C6H5O3PSn (Cc): theory against experiment

### Volume
| source | value | notes |
|---|---|---|
| r²SCAN+rVV10 | 11.48 Å³/atom | calculated |
| expt. | 12.30 Å³/atom | 293 K, diffraction |